## CaPdAu (Imma)
PBEsol results
bulk modulus: 106 GPa

## HfTa3W4 (P4/mmm)
PET-OMat-S (machine-learned potential) results
bulk modulus: 214 GPa

## Ir8Co (I4/mmm)
GFN1-xTB (tight binding) results
bulk modulus: 174 GPa

## Ca2Ni3PdGe2P2 (C2)
PET-OMat-S (machine-learned potential) results
bulk modulus: 97 GPa

## Ti4NiAg (P4/mmm)
EAM (force field) results
bulk modulus: 105 GPa

## vacancy-ordered double perovskite Cs2TeBr6
r2SCAN results
bulk modulus: 11 GPa
observed: bulk modulus = 14 GPa (powder, synchrotron X-ray diffraction to 10.3 GPa in neon)

## Ta3MnO8 (Cm)
PET-OMat-S (machine-learned potential) results
remark: not the ground state
bulk modulus: 165 GPa

## RhAgRu6 (P2/m)
r2SCAN results
bulk modulus: 275 GPa

## Au6Cu5 (Immm)
MACE-MPA-0 (machine-learned potential) results
bulk modulus: 118 GPa

## Li3PO4 (I-42m)
SevenNet-0 (machine-learned potential) results
bulk modulus: 68 GPa

## Rb2ScRuO6 (Fm-3m)
MACE-MPA-0 (machine-learned potential) results
bulk modulus: 124 GPa

## Ba2SnBi5 (I4mm)
PET-OMat-S (machine-learned potential) results
bulk modulus: 28 GPa

## Al2SeS (R3m)
PBEsol+D3 results
bulk modulus: 37 GPa

## NbWRh6 (P-3m1)
PET-OMat-S (machine-learned potential) results
bulk modulus: 257 GPa

## Ti3MoC4 (R-3m)
r2SCAN results
bulk modulus: 286 GPa

## Ti2SSeTe2 (R3m)
rVV10 results
bulk modulus: 37 GPa

## WMg6 (Fm-3m)
r2SCAN results
bulk modulus: 56 GPa

## Ti2Pb3 (Fdd2)
PET-OMat-S (machine-learned potential) results
bulk modulus: 64 GPa

## MgTi3Fe4 (R-3m)
SevenNet-0 (machine-learned potential) results
bulk modulus: 150 GPa

## IrS2 (Pa-3)
HSE06 results
bulk modulus: 193 GPa

## Ba2ZnWO6 (Fm-3m)
PBEsol results
bulk modulus: 143 GPa

## Cr3Al (Pm-3n)
BEEF-vdW results
bulk modulus: 209 GPa

## Ni2Co4Al3 (P-3m1)
PBEsol results
bulk modulus: 185 GPa

## RbScSSe (R3m)
PBEsol results
bulk modulus: 48 GPa